With GW (G0W0 from LDA), we obtain for Na3ClI2 (P-3m1) (+3% biaxial strain in the (0001) plane) a calculated band gap of 5.33 eV. Calculations on a sheet of VSn2PtS8 (+1.6% biaxial strain in its plane) with PBEsol yield a work function of 6.22 eV. With PBEsol, we obtain for K2TaSbO6 (#225) (remark: without LO-TO splitting) a top optical phonon of 868 cm⁻¹. Calculations on PdNiBi2 (P-3m1) with vdW-DF-C09 yield a density of states within about 0.2 eV of the Fermi level of 0.607 states/eV per atom and a mean Fermi velocity of 6.394 10⁵ m/s. Calculations on ordered TlGaS0.5Se1.5 (#156) with HSE06 (remark: doubtful: the step to a band edge, which was taken from another method's bands, may not hold here) yield a calculated smallest direct gap of 0.461 eV. With PET-OMat-S (machine-learned potential), we obtain for beta-FeB (#62) (-0.75% isotropic strain within the (001) plane) an energy relative to the unstrained cell of 1.256 meV/atom and a mean in-plane stress, positive in tension of -3.401 GPa. Calculations on AlAsO4 (#82) (-3% [001] uniaxial strain) with PET-OMat-S+D3(BJ) (machine-learned potential) yield a volume of 16.0 Å³ per atom. Experimentally, unstrained AlAsO4 (P3121) has a volume of 13.61 Å³/atom (173 K, diffraction). With SevenNet-0 (machine-learned potential), we obtain for Zr2Ag (I4/mmm) an energy of formation of -0.10 eV per atom. With PBE, we obtain for W3VS5Se3 (#156) a density of states within about 0.4 eV of the Fermi level of 0.148 states/eV per atom, a spin polarisation near the Fermi level of -21.53 % and a largest spin moment on one atom of 0.930 μB. With PBEsol, we obtain for Li2SnWO6 (#146) an energy of formation of -2.11 eV per atom. With PBE, we obtain for ordered SrZr0.5Ti0.5O3 (#87) (remark: doubtful) a hole mass (harmonic mean over directions) of 2.093 m_e. With PBE, we obtain for NbWO5 (#38) (remark: doubtful) a density of states within about 0.4 eV of the Fermi level of 0.357 states/eV per atom. With PBE, we obtain for ordered Hf0.5Zr0.5O2 (#12) a volume of 14.5 Å³ per atom. Calculations on ordered Mg0.5Zn0.5O (#156) (+2.4% isotropic strain within the (0001) plane) with PET-OMAD-S (machine-learned potential) yield an energy relative to the unstrained cell of 7.668 meV/atom and a mean in-plane stress, positive in tension of 4.013 GPa. With MACE-MPA-0 (machine-learned potential), we obtain for ordered Ba0.5Ca0.5Hf0.5Zr0.5O3 (#47) (remark: without LO-TO splitting) a top optical phonon of 779 cm⁻¹. Calculations on CdTi4P4S (#139) with MACE-MPA-0 (machine-learned potential) yield a shear modulus (Hill average) of 19.83 GPa, a Young's modulus (Hill average) of 53.96 GPa, an elastic constant C11 of 84.66 GPa, an elastic constant C12 of 40.42 GPa, an elastic constant C13 of 38.14 GPa and an elastic constant C33 of 220.6 GPa. Calculations on ordered SnS0.6Se1.4 (#156) (-3% isotropic strain within the (0001) plane) with r2SCAN+D3(BJ) yield a lattice constant a of 3.663 Å, a lattice constant c of 31.39 Å, a density of 5.657 g/cm³, a mean distance to the nearest neighbour of 2.630 Å, a shortest distance from S to its first shell of neighbours of 2.573 Å and a longest distance from S to its first shell of neighbours of 2.575 Å. Calculations on CaMnSe3 (#87) (+0.75% isotropic strain within the (110) plane) with PBE (remark: not the ground state) yield a volume of 22.7 Å³ per atom. With PBEsol, we obtain for GaAl3N4 (Pm) a lowest optical phonon at the zone centre (negative if imaginary) of 171.1 cm⁻¹, a mean electronic relative permittivity of 4.861 and a long-wavelength refractive index (mean over directions) of 2.205. Calculations on CoAl3 (#123) with rSCAN yield a density of states within about 0.2 eV of the Fermi level of 0.345 states/eV per atom and a mean Fermi velocity of 5.193 10⁵ m/s. With r2SCAN, we obtain for Li2MgZrO4 (#119) (uniaxial [001] strain of +1.6%, laterally clamped) (remark: without LO-TO splitting) a top optical phonon of 540 cm⁻¹. Calculations on HfMoZrNbO8 (P2) with PBEsol yield an energy of formation of -2.84 eV per atom. With rev-vdW-DF2, we obtain for AlB5N4P2 (#8) (at p = 4 GPa) a longest distance from P to its first shell of neighbours of 1.866 Å and a change in volume of -11.59 %. Calculations on Ga2Se3 (R-3c) (at 0.5 GPa) with PBEsol yield a lattice constant a of 6.471 Å, a lattice constant c of 17.48 Å, a density of 5.915 g/cm³, a mean distance to the nearest neighbour of 2.520 Å, a shortest distance from Ga to its first shell of neighbours of 2.520 Å and a longest distance from Ga to its first shell of neighbours of 2.664 Å.